According to r²SCAN, Ca4ZrN3 [R-3m] has a volume of 19 Å³ per atom.
According to r²SCAN with the gap of G0W0@r²SCAN, with independent particles, BaBiO2I [Pnma, orthorhombic] (gap: G0W0, wavelength: 193, period: 100, width: 30, height: 150) has a film's refractive index n at 193 nm of 2.73 and a film's extinction coefficient k at 193 nm of 1.28.
At the r²SCAN+rVV10 level, CaPbCu2SnTe4 [P1, triclinic] shows a formation energy of -0.6 eV per atom.
At the Boltzmann equation in r²SCAN level, ZnGaGeN3 [Cm, monoclinic] (temperature: 300, grain: 20) shows a mean lattice thermal conductivity at 300 K by the Boltzmann equation in r2SCAN of 73.52 W/(m K), a lattice thermal conductivity in its worst direction at 300 K by the Boltzmann equation in r2SCAN of 67.85 W/(m K), a ratio of the best direction's lattice thermal conductivity to the worst's at 300 K by the Boltzmann equation in r2SCAN of 1.17, a mean width of the phonons, as a share of their frequency, at 300 K by the Boltzmann equation in r2SCAN of 0.48 %, a share of the lattice thermal conductivity that is tunnelling between modes at 300 K by the Boltzmann equation in r2SCAN of 0.14 % and a mean lattice thermal conductivity in r2SCAN at 300 K in grains of 20 nm of 10.4 W/(m K).
At the the Boltzmann equation for a metal (r²SCAN, scaled by Ziman's formula, with PBEsol's spin-orbit correction) level, hexagonal ReB2 [P63/mmc] (spin-orbit: if heavy) shows a phonon-limited resistivity at 77 K by Ziman's formula in r2SCAN, with any correction for spin-orbit coupling of 0.51 μΩ cm.
At the r²SCAN+rVV10 level, Be3Al2GeSe4 [C2, monoclinic] shows a net magnetic moment of 0.0 μB per atom.
According to HSE06, the titanium niobium oxide TiNb3O6 [R-3, rhombohedral] (remark: without LO-TO splitting) has a highest zone-center phonon frequency of 767 cm⁻¹.
According to r²SCAN+U, Cu3In2CmO6 [C2/m, monoclinic] has a shear modulus of 32 GPa and a Young's modulus of 90 GPa.
According to r²SCAN, from the optical spectrum, the calcium manganese germanide Ca4MnGe [P4/nmm, tetragonal] has a plasma energy of the free electrons of 1.71 eV.
At the G0W0@r²SCAN level, In3Br4 [Pm-3m] shows a narrowing of the bands at the Fermi level by G0W0 from r2SCAN of -8 %, an occupied bandwidth by G0W0 from r2SCAN of 6.46 eV and a quasiparticle weight Z at the Fermi level by G0W0 from r2SCAN of 0.66.
At the HSE06 level, the potassium palladium telluride K2Pd3Te4 [Fddd, orthorhombic] (temperature: 300) shows a lattice thermal conductivity in its best direction at 300 K by the Boltzmann equation in HSE06 of 0.47 W/(m K), a mean lattice thermal conductivity with one isotope of each element at 300 K by the Boltzmann equation in HSE06 of 0.36 W/(m K), a share of the heat-carrying phonons' scattering that is by four-phonon collisions at 300 K by the Boltzmann equation in HSE06 of 20.0 %, a free path beyond which half of the heat is carried at 300 K by the Boltzmann equation in HSE06 of 5.0 nm, a lattice thermal conductivity along a at 300 K by the Boltzmann equation in HSE06 of 0.43 W/(m K) and a lattice thermal conductivity along b at 300 K by the Boltzmann equation in HSE06 of 0.47 W/(m K).
According to r²SCAN, a (051) slab of Li10Au3Zn4GaAl2As10 [C2, monoclinic] (remark: may be polar) has a surface energy of 0.6 J/m².
According to LDA against the same mixture relaxed again, the aluminum hafnium nitride AlHf7N8 [P3m1, trigonal] (compare: mixture) has an energy in LDA above the mixture of its competing phases of 101 meV per atom.
At the r²SCAN level, the osmium aluminum silicide Os4AlSi3 [P4/mmm, tetragonal] (wavelength: 1240, thickness: 10) shows a least plasma energy over polarisations of 5.73 eV, a ratio of the second-greatest to the greatest of the three principal plasma energies of 1, a reflectance at 1240 nm of 91 %, a plasmonic quality −ε1/ε2 at 1240 nm of 3.94, a lightness L* of 60 and a redness a* of -5.
At the r²SCANh level, sodium metaniobate [R-3c, rhombohedral] (remark: without LO-TO splitting) shows a highest zone-center phonon frequency of 828 cm⁻¹.
According to r²SCAN, Na2ZnSn4Ge [I-42d] has a formation energy of -0.2 eV per atom.
At the PBEsol level, Ni4Be3Si2 [R-3m] shows a bulk modulus of 184 GPa.
At the r²SCAN level, a (100) slab of NaCl-type scandium(II) oxide shows a surface energy of 1.1 J/m².
At the r²SCAN level, AlB2-type chromium diboride shows a density of 5.21 g/cm³, an energy above competing phases of -12 meV/atom, a cohesive energy of 5.64 eV/atom and a states at Fermi level of 0.37 per eV per atom. In the lab, it shows a density of 5.22 g/cm³ (pycnometry).
According to Boltzmann equation in PET-MAD, on a structure that the potential relaxed and DFT didn't, GaAl2SbAs2 [P3m1] (temperature: 300) has a mean lattice thermal conductivity at 300 K by the Boltzmann equation in a learned potential of 30.32 W/(m K), a lattice thermal conductivity in its best direction at 300 K by the Boltzmann equation in a learned potential of 36.52 W/(m K), a lattice thermal conductivity in its worst direction at 300 K by the Boltzmann equation in a learned potential of 17.90 W/(m K), a ratio of the best direction's lattice thermal conductivity to the worst's at 300 K by the Boltzmann equation in a learned potential of 2.04, a mean lattice thermal conductivity with one isotope of each element at 300 K by the Boltzmann equation in a learned potential of 30.67 W/(m K) and a mean width of the phonons, as a share of their frequency, at 300 K by the Boltzmann equation in a learned potential of 0.45 %.
At the r²SCAN level, ordered Sr0.5Ca0.5NbO3 [Pmn21, orthorhombic] shows a volume of 13 Å³ per atom.
At the r²SCAN level, Pb2SnO6 [C2/m] (temperature: 300) shows a lattice thermal conductivity along c at 300 K by the Boltzmann equation in r2SCAN of 8.04 W/(m K).
According to isotropic Eliashberg theory in r²SCAN, Sc3TcC4 [Immm] has a superconducting temperature by isotropic Eliashberg theory in r2SCAN of 0.4 K.
At the r²SCAN, on the structure from r²SCANh, of the electrons alone, at long wavelengths level, Bi2ZrTiO7 [P41] shows a refractive index in r2SCAN of 2.338 and a birefringence in r2SCAN of 0.042.
According to r²SCAN+rVV10, Mg2PdAgSnSb [Pmm2, orthorhombic] has a shear modulus of 31 GPa and a Young's modulus of 82 GPa.
According to r²SCAN, LuBeScHfO6 [P21, monoclinic] has a formation energy of -3.5 eV per atom.
At the r²SCAN level, LiAgF4 [C2/c] shows a density of 4.42 g/cm³, an energy above competing phases of -47 meV/atom and a cohesive energy of 3.22 eV/atom.
At the HSE06 level, As2Te3 [P-3m1] shows a calculated least direct gap of 0.62 eV. Measurements on As2Te3 (C2/m) find a band gap of 1.0 eV (298 K).
According to DD-r²SCANH with spin-orbit coupling, Ag2GeS3 [Cmc21, orthorhombic] has a calculated band gap of 1.8 eV. When it is measured, the band gap is 1.98 eV (optical absorption edge).
According to Boltzmann equation in r²SCAN, with Ga's mass set to 27, GaAl3N4 [P-43m] (temperature: 300, mass of: Ga, mass: 27.0) has a share of the lattice thermal conductivity that is tunnelling between modes at 300 K by the Boltzmann equation in r2SCAN, with one element's mass changed of 1.00 %, a share of the heat-carrying phonons' scattering that is by four-phonon collisions at 300 K by the Boltzmann equation in r2SCAN, with one element's mass changed of 2.0 %, a free path beyond which half of the heat is carried at 300 K by the Boltzmann equation in r2SCAN, with one element's mass changed of 176.1 nm, a lattice thermal conductivity along a at 300 K by the Boltzmann equation in r2SCAN, with one element's mass changed of 236.29 W/(m K), a lattice thermal conductivity along b at 300 K by the Boltzmann equation in r2SCAN, with one element's mass changed of 236.29 W/(m K) and a lattice thermal conductivity along c at 300 K by the Boltzmann equation in r2SCAN, with one element's mass changed of 236.29 W/(m K).
At the r²SCAN+rVV10 level, the silver telluride AgTe2 [P-3m1, trigonal] shows a density of 7.66 g/cm³, an energy above competing phases of 57 meV/atom, a cohesive energy of 2.71 eV/atom and a states at Fermi level of 0.47 per eV per atom.
At the r²SCAN+rVV10 level, ordered Hg0.5Cd0.5As2 [C2221, orthorhombic] shows a formation energy of 0.0 eV per atom.